DFT results

Task: estimate the r²SCAN+rVV10 result for PdNb2S2Se4 in C2/m.
Answer: unit-cell parameter a 12.37 angstrom, unit-cell parameter b 3.340 angstrom, lattice parameter c 10.17 angstrom, mass density 5.859 g/cm³, mean distance to the closest neighbouring atom 2.460 angstrom and cell angle beta (conventional cell) 114.9 °

Q: What does rMS-RPBEl give for the point defect V_Ta (q = 0) (site 4 of 5) in Zr3Ta5C8 in Cm, No. 8 (48-atom simulation cell)?
A: The near-Fermi-level density of states (DOS, window half-width ≈ 0.4 eV) is 0.258 states/eV per atom.

Task: estimate the DFT (r2SCAN) result for Mg2Sn3GeO6 in Cm, No. 8.
Answer: m_e* 0.56 m₀

Task: estimate the hybrid DFT (HSE06) result for the point defect Pb_Sb (site 2 of 3) in Ba2YPd3Sb4 in C222, No. 21 (substitution level 1/12).
Answer: substitution energy 0.6 eV

Q: What does SCAN+rVV10 give for the (110) surface plane of KTaN2 in I-42d, No. 122 (6.1 Å thick film)?
A: The theoretical minimum vertical band gap is 0.959 eV.
Measurements on bulk KTaN2 (Pbca) find a band gap of 2.5 eV (powder, diffuse reflectance).

Q: What does hybrid DFT (HSE06) give for the point defect Li_Hg in Mg3Cd2HgTe6 in P3m1, No. 156 (substitution level 1/4) (remark: doubtful)?
A: The total spin magnetic moment of the cell is 0.000 Bohr magnetons and the largest local spin magnetic moment μ_spin is 0.000 Bohr magnetons.

Task: estimate the optB88-vdW result for the point defect Ta_Nb in KSrNb2O6F in Immm, No. 71 (substitution level 1/8).
Answer: theoretical maximum gap around the Fermi energy 1.929 eV and theoretical energy gap between occupied and unoccupied states 1.929 eV

Task: estimate the DFT (PBEsol) result for WMo2Al8 in C2/m, No. 12.
Answer: ΔE_f -0.3 eV per atom

Q: What does DFT (r2SCAN) give for RhPS in P2_13, No. 198?
A: The photon energy at which the absorption coefficient reaches 10 μm⁻¹ is 2.069 eV, the R(589 nm) is 50.38 %, the 589 nm refractive index is 5.819, the extinction coefficient at 589 nm is 0.639, the 193 nm refractive index is 1.698 and the extinction coefficient at 193 nm is 2.294.

Q: What does TM give for a neutral Rh vacancy in Sr2Rh3Zn in R-3m (24-atom cell, from the pure elements) (remark: doubtful: it includes the strain energy of another functional's geometry)?
A: The defect formation energy is 1.2 eV.

Task: estimate the DFT (PBEsol) result for SrMg5Se6 in C2/m, No. 12.
Answer: direction-averaged hole mass m_h (harmonic mean) 0.410 m₀

Task: estimate the DFT (PBEsol) result for the point defect W_V in Cd2InVAs4 in I-4, No. 82 (substitution level 1/4).
Answer: near-Fermi-level density of states (DOS, window half-width ≈ 0.4 eV) 0.284 states/eV per atom

Q: What does HSEsol give for the (110) surface plane of CsAuC2 in P4/mmm, No. 123 (10.0 Å thick film)?
A: The theoretical minimum vertical band gap is 2.711 eV.

Q: What does PET-OMAD-S (machine-learned potential) give for Rh4As4TeSe3 in R3?
A: The Hill shear modulus is 72.72 GPa, the polycrystalline Young's modulus (Hill) is 185.0 GPa, the highest Γ-point phonon frequency of the simulation cell is 279.2 cm-1, the E_mix (ref. RhAsTe and RhAsSe, both P213) is 17.83 meV atom⁻¹, the ν (Hill average) is 0.272 and the speed of sound (longitudinal, polycrystalline) is 5.284 km s⁻¹.

Q: What does PET-OMat-S (machine-learned potential) give for Ti5Co6Cu in Immm, No. 71?
A: The lowest zone-center optical phonon frequency (negative if imaginary) is 110.3 cm-1.

Task: estimate the DFT-LDA result for the point defect Mn_Ni in LaNi2Al5 in Immm, No. 71 (substitution level 1/8).
Answer: near-Fermi-level density of states (DOS, window half-width ≈ 0.4 eV) 0.397 states/eV per atom, spin polarisation in the vicinity of the Fermi level -8.12 %, total spin magnetic moment of the cell 1.949 Bohr magnetons and largest local spin magnetic moment μ_spin 2.326 Bohr magnetons